Task: estimate the HSE06 hybrid DFT result for Y4Si2Te9 (C2/m).
Answer: calculated least direct gap 1.44 eV

Q: What does HSE06 hybrid DFT give for LaAuO3 (C2/m)?
A: The calculated least direct gap is 3.55 eV.

Q: What does r2SCAN meta-GGA give for Li2CaCd4P4 (lithium calcium cadmium phosphide) (R-3m)?
A: The calculated least direct gap is 1.02 eV.

Task: estimate the HSE06 hybrid DFT result for K3LaP6 (R-3c).
Answer: calculated least direct gap 0.87 eV

Q: What does HSE06 hybrid DFT give for Lu2PtHgSn2 (R3m)?
A: The calculated least direct gap is 0.60 eV, the density is 11.11 g/cm³ and the energy above competing phases is -42 meV/atom.

Task: estimate the HSE06 hybrid DFT result for NaSr4N2I3 (P-6m2).
Answer: calculated least direct gap 2.90 eV

Task: estimate the HSE06 hybrid DFT result for Y3Zn3N5 (yttrium zinc nitride) (R3m).
Answer: calculated least direct gap 2.36 eV

Q: What does HSE06 hybrid DFT give for NaAgBa2O4 (sodium silver barium oxide) (P4/mmm)?
A: The calculated least direct gap is 2.38 eV.

Task: estimate the HSE06 hybrid DFT result for SnO·2H2O (Cmc21).
Answer: calculated least direct gap 3.62 eV

Q: What does r²SCAN+U give for MnSi(BO3)2 (R-3)?
A: The calculated least direct gap is 5.18 eV.

Task: estimate the r2SCAN meta-GGA result for LuHfTaO6 (lutetium hafnium tantalum oxide) (Cc).
Answer: calculated least direct gap 4.24 eV

Task: estimate the HSE06 hybrid DFT result for rock-salt rubidium iodide (Fm-3m).
Answer: calculated least direct gap 4.93 eV
In experiments on it, the optical gap is 5.7 eV (lowest absorption peak).